tetragonal Cu₂Mg₃As₂Te [P4/mmm], neutral copper vacancy, periodic cell with 32 atoms | DFT (PBE) | D(E) averaged from about 0.4 eV below to about 0.4 eV above E_F 0.313 states/eV per atom
trigonal Ga₂AlIn₃P₃As₃ [P31m] | r2SCAN meta-GGA | longitudinal wave speed c_L in a polycrystal 5.023 km s⁻¹ | transverse acoustic velocity v_T in polycrystalline form 2.829 km s⁻¹ | elastic Debye temperature θ_D 323.8 K
Nb4As3P [C2], Mo substituting for Nb (site 1 of 3), 1 in 16 | MACE-MPA-0+D3(BJ) (machine-learned potential) | ΔE_sub 1.0 eV
rhombohedral AlGaO₃ [R3̄] | r2SCAN meta-GGA | computed largest spacing between adjacent energy levels near the Fermi level 4.869 eV | computed energy of the lowest unoccupied state relative to the highest occupied state 4.869 eV [lab value: AlGaO3 (alloy, R-3c): band gap 6.45 eV (film, XPS energy-loss onset)]
rhombohedral Bi₃Sb₅ [R3m] | r2SCAN meta-GGA (remark: doubtful: the k-points may have missed a band edge, or a crossing of bands) | computed energy of the lowest unoccupied state relative to the highest occupied state 0.119 eV
tetragonal Al₃Ga₂In₂P₇ [I4̄m2], neutral aluminum-on-gallium antisite defect, 28-atom supercell, elemental reference states | DFT (PBEsol) | formation energy -0.3 eV
In3GaAlSb5 [Pm] | r2SCAN meta-GGA | ΔE_mix vs. Cm Ga₄AlSb₅ and Cm In₄AlSb₅ 7.628 meV per atom
trigonal HgCdSeTe [P3m1], (112̄0) face, slab thickness = 4.6 Å | r2SCAN meta-GGA | surface energy γ 0.2 J/m2
orthorhombic AuCoTi₂Ge₂ [Pmn2₁], (100) face, slab thickness = 5.7 Å | DFT (PBEsol) | work function Φ 4.7 eV
tetragonal Zn₄MgS₅ [I4̄], (100) face, slab thickness = 17.1 Å | DFT (PBE) | electron affinity (EA) 4.3 eV
ZrTiNTe₂, vanadium replacing zirconium in a sheet, substitution level 1/7 | r²SCAN+D3(BJ) (remark: doubtful: it includes the strain energy of another functional's geometry) | ΔE_sub 1.6 eV
A15 SnTa₃ | DFT (PBE) (remark: doubtful) | D(E) averaged from about 0.4 eV below to about 0.4 eV above E_F 0.916 states/eV per atom
rhombohedral Al₃Ga₂As₄Sb [R3m], (112̄0) face, slab thickness = 8.1 Å | r2SCAN meta-GGA | valence band maximum below the vacuum level 5.3 eV
Ge3Sn3N8 [P-6] | DFT (PBE) | electron effective mass m* 0.15 m0
CuSnO₂, isolated sheet | DFT-LDA | lattice parameter along the a axis 3.737 Å | thickness excluding van der Waals radii 1.524 Å
monoclinic Sn₂Pb₃S₄Se [Cm], neutral lead vacancy (site 2 of 3), 30-atom supercell, elemental reference states | PET-MAD-S 1.6 (machine-learned potential) | formation energy 1.1 eV